First-principles data

CoPtAgAl₃ intermetallic (I4/mmm) (lattice parameters set to CoNiAgAl₃ values) was studied in r2SCAN meta-GGA, where its mean nearest-neighbor separation equals 2.519 Å and its average distance from the Pt site to its 8 nearest neighbors equals 2.514 Å.

C4H4N6S2 (C2/c) was studied in HSE06+D3(BJ), where its computed VBM–CBM gap equals 4.76 eV.

the tungsten tin sulfide WSn₂S₆ (R-3) was studied in rVV10, where its E_f equals -0.54 eV/atom.

Within TASK, Sc2FeCo3 (R-3m) (+0.8% biaxial strain in the (0001) plane) is found to have a net magnetic moment μ of 0.82 μ_B/atom.

Within r2SCAN meta-GGA, BAl₆As₆Sb (R3m) is found to have a computed VBM–CBM gap of 0.00 eV.

Within DFT (PBEsol), In4Te3 (Pnnm) is found to have an average volume per atom of 31.1 Å³/atom. Measurements on In4Te3 (Pnnm) find a volume of 31.62 Å³/atom (diffraction).

Within PET-OMat-S (machine-learned potential), the zinc vanadium oxide ZnVO₃ (R-3) is found to have a min. optical phonon freq. at Γ (imag. as negative) of 97.17 cm⁻¹.

Within r2SCAN meta-GGA, the strontium copper gold arsenide Sr₄CuAuAs₂ (P4/mmm) is found to have a Θ_D (elastic) of 241.3 K.

Sc₄BSb₂ (I4/mmm) was studied in DFT-LDA (remark: doubtful: it includes the strain energy of another functional's geometry), where its E_f equals -0.80 eV/atom.

Within r2SCAN meta-GGA, Zr2IrAu (Pmc21) is found to have an E_f of -0.82 eV/atom.

NaCuFeTeSe (P3m1) was studied in DFT (PBEsol), where its E_f equals -0.26 eV/atom.

ZrTaMo₄ intermetallic (Cmmm) was studied in HSE06 hybrid DFT, where its density of states N(E) averaged over approximately E_F ± 0.2 eV equals 0.430 states/eV per atom.